Computed values

C<sub>18</sub>H<sub>4</sub>Cl<sub>4</sub>As<sub>4</sub>S<sub>4</sub> [P-1, no. 2] (+3% uniaxial strain along [001], other dimensions held) was studied in HSE12s+SOC, where its theoretical smallest direct gap equals 1.497 eV.

Ce<sub>2</sub>CN<sub>2</sub>O<sub>2</sub> [P-3m1, no. 164] was studied in GGA-PBEsol, where its density equals 5.469 g/cm³, its average distance from each atom to its closest neighbor equals 1.852 Å, its cell length a equals 3.868 Å, its c-axis lattice parameter equals 8.254 Å and its ⟨d⟩ from the Ce site to its 7 NNs equals 2.459 Å. As measured, Ce2CN2O2 (P-3m1) has a = 3.944 Å (powder X-ray diffraction).

2H-TaS<sub>2</sub> [P6<sub>3</sub>/mmc, no. 194] (+1.2% uniaxial strain along [1-100]) was studied in HSE06+D3(BJ), where its atomic volume equals 18 Å3/atom. When unstrained TaS2 (P63/mmc) is measured, the volume is 19.18 Å³/atom (diffraction).

V2Nb3MoC4 [P3m1] was studied in PET-OMat-S (machine-learned potential), where its lowest q = 0 optical phonon frequency ν<sub>opt</sub> (minus sign if imaginary) equals -71.68 cm^-1.

Within TASK, K<sub>2</sub>MnBr<sub>4</sub> [I4/mmm, no. 139] (remark: not the ground state) is found to have a harmonic average of the effective mass of holes over crystal directions of 0.538 m_0 and a maximum local spin moment of 4.553 μB.

TiPt<sub>3</sub>Al<sub>5</sub> [Imm2, no. 44] was studied in LDA, where its density of states within about 0.2 eV of the Fermi energy equals 0.596 states/eV per atom.

Pt<sub>2</sub>CoRu<sub>5</sub>Al<sub>8</sub> [I4/mmm, no. 139] (+2% biaxial strain in the (100) plane) was studied in GGA-PBEsol, where its density of states within about 0.4 eV of the Fermi energy equals 0.536 states/eV per atom, its E(ε) − E(0) equals 12.74 meV per atom and its mean in-plane stress (negative in compression) equals 7.534 GPa.

Within GGA-PBEsol, CsLi3Ta4O12 [Im-3] is found to have a median photon energy hν for optical transitions of 5.991 eV.